DFT results

| Crystal | Symmetry | Case | Functional | Remark | Result | lab value |
|---|---|---|---|---|---|---|
| cyclohexasulfur (sulfur) | - | (0001) plane strained biaxially by +2.25%, remaining dimensions unchanged | PET-OMAD-S+D3(BJ) (machine-learned potential) | - | strain-induced change in total energy 3.710 meV atom⁻¹; half-trace of the in-plane stress tensor (compression negative) 1.231 GPa | - |
| tetragonal Y6Cu4AgAu | I4/mmm | - | DFT-r2SCAN | - | average DOS within approximately ±0.4 eV of the Fermi level 0.623 states/eV per atom; arithmetic mean of the Voigt and Reuss shear moduli 33.00 GPa; Young's modulus E in the Hill approximation 86.67 GPa; elastic modulus C11 121.6 GPa; elastic modulus C12 50.43 GPa; elastic modulus C13 57.84 GPa | - |
| NbZnGa | P63/mmc | - | DFT-r2SCAN | - | volume 15.5 A^3/atom | - |
| C6Al2Cl10N2Te4 | P-1 | - | r2SCAN+D3(BJ) | doubtful | CBM effective mass 1.48 m_e | - |
| rhombohedral AgAu3Al4O8 | R-3m | - | r2SCAN+D4 | - | hole effective mass (harmonic mean over directions) 0.406 m_e | - |
| monoclinic Cd3BeS2Te2 | Pm | - | DFT-HSE06 | - | calculated lowest direct band-gap energy E_dir 1.277 eV | - |
| HfWMn4 | F-43m | on the lattice of TiWMn4 | MS2 | - | average DOS within approximately ±0.2 eV of the Fermi level 1.183 states/eV per atom | - |
| monoclinic C2H5N3O3 | Cc | external pressure of 2 GPa | r2SCAN+rVV10 | - | volume 7.4 A^3/atom | C2H5N3O3 (Cc) at ambient pressure: volume = 8.42 Å³/atom (77 K, diffraction) |
| UGe2 | Cmmm | - | DFT (LDA) | - | magnetization M 0.46 Bohr magnetons per atom | saturation moment per atom = 0.467 μB (low temperature) |
| monoclinic CoNi2Ag3Pt6 | Pm | - | DFT-PBEsol | - | volume 14.5 A^3/atom | - |
| tetragonal La2Sb | I4/mmm | (001) plane strained biaxially by +3.6%, remaining dimensions unchanged | DFT-PBEsol | - | average DOS within approximately ±0.2 eV of the Fermi level 1.446 states/eV per atom; strain-induced change in total energy 28.89 meV atom⁻¹; half-trace of the in-plane stress tensor (compression negative) 3.817 GPa | - |
| hexagonal VNbCo6 | P-6m2 | - | PET-OMat-S (machine-learned potential) | - | ΔHf -0.16 eV atom⁻¹ | - |